Computed values

Within DFT-PBEsol, TaNbTe5 in Pm, #6 is found to have a calculated energy band gap of 0.00 eV.
MgZnO2 in R-3m, #166 (uniaxial strain ∥ [0001]: +4.5%) was studied in rigid-ion Morse (force field), where its mean atomic volume equals 9.5 Å3/atom.
Within DFT-PBEsol, hexagonal-diamond Ge in P63/mmc is found to have a minimum optical phonon frequency ω_min at the Γ point (imaginary modes negative) of 49.39 cm⁻¹.
Experiment gives unstrained PbO (P4/nmm) a smallest direct gap of 2.84 eV (300 K, optical absorption). beta-PbO in Pbcm (+6.75% shear strain between [001] and [100]) was studied in PBE+D3, where its calculated direct band gap equals 2.049 eV.
sulfur hexachloride in Im-3m, #229 was studied in r2SCAN+rVV10, where its density equals 2.293 g cm⁻³, its mean distance to the closest neighbouring atom equals 2.157 Å, its unit-cell parameter a equals 7.078 Å and its S-site bond length averaged over the 6 nearest neighbours equals 2.157 Å.
TiTaSi2 in R-3m, #166 was studied in DFT-PBEsol, where its calculated energy band gap equals 0.00 eV.
Sn2S2SeTe in P3m1 (P3m1 order with 10% unlike pairs) was studied in PBEsol+D3 (remark: doubtful: it includes the strain energy of another functional's geometry), where its total energy with respect to the P3m1 configuration with 40% unlike-atom pairs equals 2.336 meV atom⁻¹.
mercuric hexafluorosilicate in P4/mmm, #123 was studied in r2SCAN+D3(BJ), where its calculated energy band gap equals 0.00 eV.
K4AlTaCl12 in R-3m, #166 (+2.4% (10-10) biaxial strain, out-of-plane dimension fixed) was studied in AM05, where its calculated direct band gap equals 1.243 eV.
Within DFT-PBEsol, Fe5Co4Pd in P4/m, #83 is found to have a mean atomic volume of 11.4 Å3/atom.
Within DFT-PBEsol, Fe2Co4ZnSi in R-3m, #166 is found to have a max. atomic spin moment ms of 2.705 Bohr magnetons.
Within DFT-PBEsol, V3PdCu3Mg in P4mm, #99 (biaxially strained by +2.4% in the (001) plane) is found to have a mean atomic volume of 13.4 Å3/atom.